Calculated properties

BeAl [P-6m2], at 8 GPa / LAK / density of states within about 0.2 eV of the Fermi level: 0.356 states/eV per atom / mean Fermi velocity: 12.55 10⁵ m/s
InGa3AlSb5 [Imm2], -2.4% biaxial strain in the (001) plane / PBE+D4 / volume: 30 Å³ per atom
Cr2SeTe [P-3m1] / PET-OMat-S (machine-learned potential) / elastic constant C44: 19.55 GPa
lithium tellurite [Cc], (100) in-plane biaxial strain of -0.5% / DFT-LDA / lattice constant a: 5.415 Å / lattice constant b: 9.205 Å / lattice constant c: 6.077 Å / density: 4.500 g/cm³ / mean distance to the nearest neighbour: 1.908 Å / shortest distance from O to its first shell of neighbours: 1.884 Å
Al10Ni3PtRh [Pm] / GGA-PBEsol / density: 5.229 g/cm³ / mean distance to the nearest neighbour: 2.451 Å / lattice constant a: 4.992 Å / lattice constant b: 4.180 Å / lattice constant c: 11.54 Å / β of the conventional cell: 101.2 °
cadmium aluminum sulfide [I-4], P = 4 GPa / HSE06@PBE / theoretical smallest direct gap: 4.211 eV [observed: CdAl2S4 (I-4) at ambient pressure: band gap = 3.82 eV (single crystal, 295 K, transmittance and reflectance)]
Ti2SrCaO6 [P4mm] / MACE-MPA-0 (machine-learned potential) / formation energy: -3.3 eV per atom
TaTiHfN3 [P-3m1] / r2SCAN meta-GGA / formation energy: -1.6 eV per atom
VBiS4 [P-6m2], uniaxial strain ∥ [11-20]: +1.6% / PBE+D3(BJ) / net magnetic moment: 0.1 μB per atom
wurtzite magnesium monosulfide / vdW-DF-cx / lowest optical phonon at the zone centre (negative if imaginary): 84.48 cm⁻¹
cubic GaMn3 [Fm-3m] / r2SCAN meta-GGA (remark: not the ground state; doubtful) / elastic constant C11: 61.49 GPa / elastic constant C12: 72.77 GPa / elastic constant C44: 89.62 GPa
ZnHgO2 [P3m1] / GGA-PBEsol / density: 8.752 g/cm³ / mean distance to the nearest neighbour: 2.019 Å / lattice constant a: 3.326 Å / lattice constant c: 17.71 Å / mean distance from the Hg site to its 4 nearest neighbours: 2.235 Å
Ag6CS [P-6m2], on the lattice of Ag6CSe / GGA-PBE / density of states within about 0.2 eV of the Fermi level: 0.298 states/eV per atom
Al2NP [P-4m2] / GGA-PBE / lowest optical phonon at the zone centre (negative if imaginary): 211.3 cm⁻¹
anatase-type SnO2 [I41/amd], at 9 GPa / WC / theoretical smallest direct gap: 1.798 eV [observed: SnO2 (P42/mnm): band gap = 3.5 eV (n-type electrode)]
Zn6Cd2S5Se3 [P3m1] / MACE-MPA-0 (machine-learned potential) / formation energy: -0.7 eV per atom